Simulation summary

Ti3Pt3PbSi2 (Imm2, #44) was studied in HSE06 hybrid DFT, where its computed energy band gap equals 1.48 eV.

CaAgSeCl (R-3m, #166) was studied in HSE06+D3, where its computed energy band gap equals 2.63 eV.

L21 Co2FeSn was studied in WC, where its computed energy band gap equals 0.00 eV.

Within r2SCAN meta-GGA, Ba8Ge2AsP (I4/mmm, #139) is found to have a computed energy band gap of 0.00 eV.

Within N12, LuYTa2O8 (P2) (on the lattice of LaYTa2O8) is found to have a computed energy band gap of 4.11 eV.

Experimentally, unstrained LuPO4 (I41/amd) has an optical gap of 8.6 eV (host exciton creation energy). zircon-type LuPO4 (I4_1/amd, #141) (+3% uniaxial deformation along [001]) was studied in HSE06 hybrid DFT, where its computed energy band gap equals 7.84 eV.

MgSbO2F (P2_1/m, #11) (+2% uniaxial deformation along [001]) was studied in r2SCANh, where its computed energy band gap equals 4.42 eV.

Within r2SCAN meta-GGA, PtNi2Co3 (P4/mmm, #123) is found to have a computed energy band gap of 0.00 eV.

BaC2 (C2/c, #15) was studied in evGW0@r2SCAN, where its computed energy band gap equals 4.14 eV.

Within HSE06 hybrid DFT, Ba3Sc2ZrS5O4 (P1, #1) is found to have a computed energy band gap of 2.91 eV.

Sc3GeTe2 (P-3m1, #164) was studied in AM05, where its computed energy band gap equals 0.00 eV.

AcAg2BS4 (I222) was studied in HSE06 hybrid DFT (remark: doubtful), where its computed energy band gap equals 1.53 eV.

SrAg2Ga2 (I4/mmm) was studied in revTPSS, where its computed energy band gap equals 0.00 eV.

In experiments on unstrained TiTe2 (P-3m1), the band gap is 0 eV (metallic, no gap). Within optB88-vdW, 1T-TiTe2 (P-3m1) (+1.5% shear strain between [1-100] and [0001]) is found to have a computed energy band gap of 0.00 eV.

Within HSE06 hybrid DFT, TiSn2Se6 (C2/m, #12) (remark: doubtful) is found to have a computed energy band gap of 0.51 eV.

Within r2SCAN meta-GGA, W2AgCuAl8 (P312, #149) is found to have a computed energy band gap of 0.00 eV.

Within GGA-PBEsol, LaIrSiO (P4/nmm, #129) is found to have a computed energy band gap of 0.00 eV.

Within DFT-LDA, La2TeSeCl2 (Pmm2, #25) is found to have a computed energy band gap of 2.03 eV.

Within r2SCAN meta-GGA, YScIrZn (F-43m, #216) is found to have a computed energy band gap of 0.00 eV.

Within TASK, Ba2LaTaO6 (P2_1/c, #14) is found to have a computed energy band gap of 4.89 eV.

RuCo2Ga (Fm-3m, #225) was studied in DFT-LDA, where its computed energy band gap equals 0.00 eV.

HfPt3S8 (P-3m1, #164) was studied in HSE06 hybrid DFT, where its computed energy band gap equals 1.00 eV.

Within DD-PBE0, Ca4PCl5 (C2/m, #12) (uniaxial strain ∥ [100]: +2%, transverse dimensions constant) is found to have a computed energy band gap of 3.94 eV.

AlB3As2P2 (Fmm2, #42) was studied in HSE06 hybrid DFT, where its computed energy band gap equals 1.29 eV.

Within HISS, HfZr3N (Pm-3m, #221) is found to have a computed energy band gap of 0.00 eV.

Within r2SCANh, Rb2HgSe (Fm-3m, #225) is found to have a computed energy band gap of 2.76 eV.

Mg3HgSe4 (P-43m) (+0.8% biaxial strain in the (111) plane) was studied in HSE06 hybrid DFT, where its computed energy band gap equals 2.22 eV.

Ba2CrSbO6 (Fm-3m, #225) was studied in HISS, where its computed energy band gap equals 4.08 eV.

HgCu (P-6m2, #187) was studied in HSE06 hybrid DFT, where its computed energy band gap equals 0.00 eV.

Within HSE06 hybrid DFT, L12 TaIr3 (Pm-3m, #221) (at 6 gigapascals) is found to have a computed energy band gap of 0.00 eV.

Within r2SCAN0, Cd2Mg3ZnO6 (P1, #1) is found to have a computed energy band gap of 3.83 eV.

Within HSE06 hybrid DFT, Cd2HgSeTe2 (Cm, #8) (+1.12% [001]/[010] shear strain) is found to have a computed energy band gap of 0.83 eV.